First-principles data

* CdZn3Te4 (P-4m2): r2SCAN+rVV10 V/N 29.6 A^3/atom
* BaCaZnS3 (Pnma): an estimate of Ce³⁺'s light (PBEsol ΔSCF and a learned potential's force constants, scaled to measurement) estimated Eem (Ce³⁺, 5d→4f) 2.68 eV
* RaCrO4 (I4_1/a): r2SCAN density 5.72 g/cc, energy relative to competing phases 33 meV per atom, atomization energy per atom 5.22 eV per atom
* CaLu2O4(001) (Cmcm): r2SCAN surface energy 1.24 J m-2
* AgCuHgSnTe4 (I-4): r2SCAN+rVV10 net magnetization 0.00 Bohr magnetons per atom
* Cs6SI4 (R-3c): r2SCAN+rVV10 density 3.91 g/cc, energy relative to competing phases 40 meV per atom, atomization energy per atom 2.85 eV per atom
* Ba2PO3N (Pnma): HSE06 calculated Eg^dir 4.94 eV, calculated Eg (with SOC) 4.94 eV
* KCu4(PO4)3 (P-1): r2SCAN ΔHf -1.78 eV per atom
* inverse perovskite La3InO: r2SCAN+rVV10, quasi-harmonic to first order mean linear thermal expansion coefficient at 300 K from r2SCAN 9.9 10⁻⁶/K, average linear thermal expansion coefficient from 300 to 1000 K calculated with r2SCAN 10.5 10⁻⁶/K, average Grüneisen parameter at 300 K (r2SCAN) 1.37, isochoric temperature derivative of pressure at 300 K from r2SCAN 2.11 MPa/K
* MgMnZr2O6 (R3): r2SCAN+U bulk modulus K 155 GPa
* Bi4Te3Se3 (R3m), interstitial Mg: the study of a defect (r2SCAN+rVV10, against HSE06's band edges) defect formation energy for a midgap Fermi level, minimized over the allowed atomic chemical potentials 0.41 eV, interstitial formation energy at mid-gap (elemental reference) -1.81 eV
* Fe3Rh4Si(116) (I4/mmm): r2SCAN surface energy 2.12 J m-2
* Zr3AsTe3(11-20) (P6_3/m): r2SCAN vacuum work function 4.32 eV
* indium bismuthide (P4/nmm): r2SCAN+rVV10 formation energy of the most stable exchange antisite pair 0.76 eV
* alpha-NaFeO2-type SrHfN2 (R-3m): G0W0 with the Wannier-Mott model (from r2SCAN) (remark: with the binding by the Wannier-Mott model) lowest zero-momentum exciton energy EX (G0W0/BSE) 1.78 eV
* Ta2TcOs(211) (Fm-3m): r2SCAN surface energy 3.02 J m-2
* Mg2CdS3 (Cmc21): HSE06 calculated bandgap energy 3.71 eV
* Sr3Ta5O15 (P4/mbm): HSE06 V/N 13.3 A^3/atom
* triclinic niobium trisulfide, Mg-for-Nb substitution: a hydrogen-like model (on r2SCAN+rVV10's band mass) (remark: a hydrogen-like estimate) HSE06 acceptor ionisation energy of the defect, measured from the top of the valence band 0.19 eV, min(ET − EV, EC − ET) for the deepest defect level in HSE06 0.19 eV
* Ca4Ti3SnSi4O20 (P-1): a hybrid's calculation of manganese's light (HSE06 ΔSCF on r2SCAN+U's structure, scaled to measurement) Eem(Mn²⁺) 1.96 eV
* RbKSrNb6Cl18 (R3): HSE06 calculated bandgap energy 1.65 eV
* tetragonal double perovskite barium yttrium tantalate: HSE06 V/N 15.0 A^3/atom
* CdZn3S4 (P-43m), bands: hse06, direction: fastest, kelvin: 300, field: 100, length: 50: ensemble Monte Carlo (on r2SCAN's valleys corrected by HSE06) average electron transit velocity for the first 50 nm traveled in a 100 kV/cm field 2.18 10⁷ cm/s, electron mobility parallel to the electric field (Monte Carlo) 500 cm2/V·s
* AgSb2Te3Cl (P2_1/m): HSE06 calculated bandgap energy 0.46 eV